Computed values

HSE06 predicts that tetragonal Ba2 O6 Sn1 Ti1 (No. 123) (at 4 GPa) has a computed band gap of 3.29 eV. LDA predicts that In3GaSe4 (P3m1) (remark: doubtful: the gap is so narrow that the bands may be crossed or inverted) has a computed minimum vertical band gap of 0.113 eV. AM05 gives tetragonal Cd1 Cl6 Pb1 Rb2 (No. 123) a computed minimum vertical band gap of 2.520 eV. r2SCAN gives tetragonal Se1 Sn2 Te1 (No. 123) (at 1.5 GPa) a V/N of 29.1 A^3/atom. PBEsol predicts that a sheet of As1 In2 Sb1 Se3 Te3 (on the lattice of Bi2SbAsSe3Te3) has an EA of 5.07 eV. PET-OMat-S (machine-learned potential) gives rhombohedral Cl1 O3 Rb1 (No. 160) a V/N of 20.1 A^3/atom. In experiments on it, the volume is 17.51 Å³/atom (diffraction). MACE-MPA-0 (machine-learned potential) gives orthorhombic Al4 As3 P1 (No. 38) (+5.4% shear strain between [001] and [010]) (remark: without LO-TO splitting) a highest-frequency Γ mode without LO–TO splitting of 387 1/cm. LDA gives orthorhombic O5 Sb1 Ta1 (No. 65) (at 20 GPa) a computed band gap of 0.90 eV. PBEsol predicts that orthorhombic C4 Sc1 Ti3 (No. 65) (-3% biaxial strain in the (010) plane) has a longest Sc bond length in the first coordination shell of 2.256 Å and a (010) out-of-plane strain of 1.406 %. r2SCAN+rVV10 gives GaBN2 (Pmm2) (at 1.5 GPa) a lattice parameter a of 2.770 Å, a cell length b of 6.127 Å, a unit-cell parameter c of 5.057 Å, a volumetric mass density of 4.201 g/cm3, a mean nearest-neighbor separation of 1.539 Å and a d_min(N–first shell) of 1.402 Å. GLLB-SC predicts that tetragonal Al2 Ga5 In1 N8 (No. 119) (+1% biaxial strain in the (001) plane, other dimensions held) has an effective mass of electrons of 0.20 mₑ. revPBE predicts that monoclinic Al1 In3 N4 (No. 8) has a computed band gap of 0.29 eV. PBE predicts that rhombohedral Li2 Mo1 O6 Ti1 (No. 146) (on the lattice of Li2SnMoO6) has a mean nearest-neighbor separation of 1.880 Å and an average of the 6 shortest interatomic distances from the Ti site of 2.033 Å. PBE gives C40 VSi2 (P6422) a V/N of 12.8 A^3/atom. When it is measured, the volume is 12.82 Å³/atom (diffraction). PBEsol gives wurtzite BeTe (P63mc) (+1.5% uniaxial strain along [11-20]) a computed minimum vertical band gap of 2.593 eV. Measurements on unstrained BeTe (zinc blende, F-43m) find a smallest direct gap of 4.1 eV (300 K, optical reflection). PBE gives tetragonal Hf1 O6 Sr2 Ti1 (No. 123) (at 3 GPa) a relative volume change of -1.740 %. PBEsol gives orthorhombic Ag2 As1 Bi1 K4 (No. 38) (-1.5% biaxial strain in the (001) plane) a lattice parameter a of 6.045 Å, a cell length b of 10.13 Å, a unit-cell parameter c of 8.180 Å, a volumetric mass density of 4.348 g/cm3, a mean nearest-neighbor separation of 2.991 Å and a d_min(Ag–first shell) of 2.528 Å. PET-OMat-S (machine-learned potential) gives Hf2Ta3N5 (R-3m) a V/N of 11.1 A^3/atom. r2SCAN gives cubic Ba1 Hf1 O6 Sr1 Zr1 (No. 216) a V/N of 14.4 A^3/atom. r2SCAN+D3(BJ) predicts that tetragonal Ba1 O1 (No. 129) (on the lattice of PbO) (remark: doubtful) has a computed minimum vertical band gap of 3.176 eV. Experimentally, unstrained Ba1 O1 (NaCl type, Fm-3m) has a smallest direct gap of 3.98 eV (single crystal, 2 K, direct gap at X point). CHGNet 0.3.0 (machine-learned potential) gives tetragonal F6 Li2 Mn1 (No. 136) a V/N of 10.7 A^3/atom. When F6 Li2 Mn1 (P-3m1) is measured, the volume is 10.44 Å³/atom (diffraction). r2SCAN gives tetragonal Fe4 Mn1 Ni3 Pd2 (No. 99) a net magnetization of 1.88 μB per atom. r2SCAN predicts that hexagonal N4 Nb3 Ta1 (No. 187) has a N(E) within ~0.4 eV of E_F of 0.082 states/eV per atom and a ΔE relative to the Fmm2 configuration of -1.036 meV atom⁻¹. PBEsol predicts that rhombohedral N5 Nb2 Ti3 (No. 166) has a N(E) within ~0.2 eV of E_F of 0.414 states/eV per atom, an arithmetic mean of the Voigt and Reuss shear moduli of 173.9 GPa, a Young's modulus (Voigt–Reuss–Hill average) of 440.1 GPa, a C11 of 529.3 GPa, a C12 of 176.3 GPa and a C13 of 228.8 GPa.